DFT results

At the CHGNet 0.3.0 (machine-learned potential) level, Ti3O in P312 (-1% biaxial strain in the (0001) plane) shows a cell volume per atom of 13.6 Å³/atom. In experiments on unstrained Ti3O (P-31c), the volume is 13.72 Å³/atom (diffraction).

At the LAK level, perovskite BaSnO3 shows a theoretical band gap of 1.55 eV. In experiments on BaSnO3 (Pm-3m), the band gap is 3.1 eV (perovskite).

According to LDA, MnCl2 in C2/m (-3% biaxial strain in the (001) plane) has a magnetic moment of 0.00 μB per atom.

According to GGA-PBE, Sc2AlAs3 in Immm, #71 has a cell volume per atom of 20.1 Å³/atom.

At the HSE06@PBE level, Nb2O5 in Cmmm, #65 (+2.4% uniaxial deformation along [100]) shows a theoretical band gap of 3.32 eV. Measurements on unstrained Nb2O5 (amorphous) find a band gap of 3.4 eV.

According to GGA-PBEsol, ordered KTa0.5Nb0.5O3 in Fm-3m, #225 has a relative permittivity ε_r (electronic contribution, averaged over directions) of 5.869, a directionally averaged long-wavelength refractive index of 2.423 and a signed birefringence (n_ε − n_ω) of 0.000. Measurements on KTa0.5Nb0.5O3 (alloy) find a refractive index of 2.275 (film, at 488 nm).

According to GGA-PBEsol, anti-La2O3-type Mg3Sb2 has a frequency of the lowest Γ-point optical mode (negative values denote imaginary frequencies) of 75.15 cm^-1.

According to LAK, MgZn2S3 in Pmn21, #31 has a theoretical minimum direct band gap of 3.543 eV.

According to GGA-PBE, ordered Mg0.5Zn0.5S0.5Se0.5 in R3m, #160 (remark: doubtful) has a frequency of the lowest Γ-point optical mode (negative values denote imaginary frequencies) of 67.73 cm^-1.

At the GGA-PBE level, Mg3MnTe4 in P-4m2 (+2.25% biaxial strain in the (001) plane) shows a strain along the (001) plane normal of -3.077 %.

At the GGA-PBEsol level, YSc2N3 in Immm, #71 shows an a of 3.250 Å, a lattice parameter b of 4.628 Å, a unit-cell edge length c of 9.775 Å, a density of 4.988 g/cm³ and a mean nearest-neighbour (NN) spacing of 2.257 Å.

According to GFN1-xTB (tight binding), 4H-SiC (biaxial ε_∥ = +4.5%, (0001) plane) has a cell volume per atom of 12.2 Å³/atom. When unstrained SiC (R3m) is measured, the volume is 10.33 Å³/atom (diffraction).